Simulation summary

Ga4N2PAs (Pm, monoclinic), (010) biaxial strain, ε = +1.6% | PBEsol | atomic volume: 16 Å^3/atom
KNa6VO6 (R-3m, rhombohedral) | PBE+U | total magnetic moment per atom: 0.0 μB/atom
ST12 germanium, uniaxially strained by +1.5% along [110] | GFN1-xTB (tight binding) | ΔE vs. the undeformed cell: 1.409 meV/atom | uniaxial stress (tension positive): 1.347 GPa
Nb2CN (R-3m, rhombohedral), uniaxially strained by +0.8% along [0001] | PBE (remark: without LO-TO splitting) | highest Γ-point phonon frequency: 670 cm⁻¹
SrAl2Ge2 (P-3m1, trigonal), cell parameters taken from CaAl2Ge2 | LAK | electronic DOS in a window of about ±0.2 eV centered on the Fermi energy: 0.054 states/eV per atom
ordered Hf0.5Ti0.5O2 (Pc, monoclinic), (001) biaxial strain, ε = -0.8% | PBEsol | wavenumber of the lowest-lying optical phonon at the Brillouin zone centre (negative if imaginary): 126.9 cm⁻¹
NaBe2Ge2 (P4/nmm, tetragonal), cell parameters taken from CaBe2Ge2 | PBE | electronic DOS in a window of about ±0.2 eV centered on the Fermi energy: 0.302 states/eV per atom
ordered Ge0.75Si0.25 (R3m, rhombohedral), (0001) biaxial strain, ε = -2.25% | PET-OMat-S (machine-learned potential) (remark: without LO-TO splitting) | highest Γ-point phonon frequency: 399 cm⁻¹
ordered NiSi0.75Ge0.25 (Pm, monoclinic), (010) biaxial strain, ε = -3.6% | PBE | calculated electronic band gap: 0.0 eV
InAl2BN4 (Cm, monoclinic) | PBEsol | a: 11.07 Å | unit-cell parameter b: 3.077 Å | c-axis lattice parameter: 5.428 Å | mass density: 4.734 g/cm3 | nearest-neighbor distance averaged over all atoms: 1.762 Å | lattice parameter β (conventional cell): 116.7 deg
MoAg6 (Fm-3m) | PBEsol | a: 8.050 Å | mass density: 9.463 g/cm3 | nearest-neighbor distance averaged over all atoms: 2.846 Å | minimum first-shell distance around Ag: 2.846 Å | longest Ag–neighbour distance in the first coordination sphere: 2.846 Å
KScZr2O6 (P4/mmm, tetragonal) | PW91 | calculated smallest valence-to-conduction band gap at the same k-point: 1.988 eV
hcp rhenium (P6_3/mmc, hexagonal), +1.6% axial strain along [1-100] at fixed cross-section | EAM (force field) | ΔE vs. the undeformed cell: 7.109 meV/atom | uniaxial stress (tension positive): 9.630 GPa
Rb3CoNi2F9 (P6_3/mmc, hexagonal) | PBE+U | a: 5.952 Å | c-axis lattice parameter: 14.55 Å
NbWO5 (I4mm, tetragonal), at 3 gigapascals | PBEsol | electronic DOS in a window of about ±0.2 eV centered on the Fermi energy: 0.264 states/eV per atom
cubic SrRuO3 (Pm-3m) | BLYP | calculated electronic band gap: 0.0 eV [measured: SrRuO3 (Pnma): band gap 0 eV (a metal, no gap)]
LuScIn2N4 (Cm, monoclinic) | PBE | electron effective mass: 0.14 m0
GeSiS2Se2 (C2, monoclinic), uniaxially strained by +0.5% along [001] | PET-OMat-S (machine-learned potential) | atomic volume: 27 Å^3/atom
Zn2SSe (R3m) | PBE | atomic volume: 22 Å^3/atom
Li2NbVO6 (R3) | PW91 (remark: doubtful: it includes the strain energy of another functional's geometry) | E_form: -2.5 eV/atom
MnMoN2 (P-6m2), at 12 GPa | PBEsol | electronic DOS in a window of about ±0.4 eV centered on the Fermi energy: 0.485 states/eV per atom | highest spin moment of any atom: 1.902 Bohr magnetons
RbKCuBr4 (I-4m2) | revPBE (remark: doubtful: the run may have ended in a false, metastable or unconverged electronic or spin state) | highest spin moment of any atom: 0.000 Bohr magnetons
ZrMoSe3Te (P3m1, trigonal), (0001) biaxial strain, ε = -2.4% | r²SCAN+rVV10 | a: 3.438 Å | c-axis lattice parameter: 13.65 Å | mass density: 6.559 g/cm3 | nearest-neighbor distance averaged over all atoms: 2.640 Å | minimum first-shell distance around Te: 2.929 Å | longest Te–neighbour distance in the first coordination sphere: 2.929 Å
As2Te (P4/nmm) | PBE+D3(BJ) | atomic volume: 24 Å^3/atom
baddeleyite (zirconium dioxide), (001) biaxial strain, ε = -1.5% | PET-MAD-S 1.6+D3(BJ) (machine-learned potential) | atomic volume: 12 Å^3/atom [measured: unstrained ZrO2 (P21/c): volume 11.72 Å³/atom (diffraction)]
MoSSe (P6_3mc, hexagonal), uniaxially strained by +0.8% along [1-100] | PBE+D3(BJ) | average strain perpendicular to the loading direction: -0.145 %
cubic silicon nitride, at 16 gigapascals | GFN1-xTB (tight binding) | electron effective mass: 1.10 m0 [measured: Si3N4 (amorphous): electron mass 0.5 m_e (film, approximate value)]
AgCdC12 (P6/mmm) | r2SCAN (remark: doubtful: it includes the strain energy of another functional's geometry) | E_form: 0.1 eV/atom
TiTa (Cmmm, orthorhombic), (010) biaxial strain, ε = +1% | r2SCAN | electronic density of states at the Fermi level N(EF): 1.711 states/eV per atom | Fermi-surface average of vF: 3.540 10⁵ m/s | ΔE vs. the undeformed cell: 1.985 meV/atom | mean in-plane stress σ∥ (positive = tensile): 1.891 GPa
In3P2Sb (I-4m2, tetragonal), at 1.5 gigapascals | PBE0 | calculated smallest valence-to-conduction band gap at the same k-point: 1.322 eV
orthorhombic barium indate | PBE | calculated electronic band gap: 0.9 eV [measured: optical gap 2.94 eV (at an unstated temperature, by diffuse reflectance spectroscopy, on a polycrystal)]
SiGe (Pmma), -3% biaxial strain in the (100) plane | GFN1-xTB (tight binding) | ΔE vs. the undeformed cell: 18.97 meV/atom | mean in-plane stress σ∥ (positive = tensile): -4.290 GPa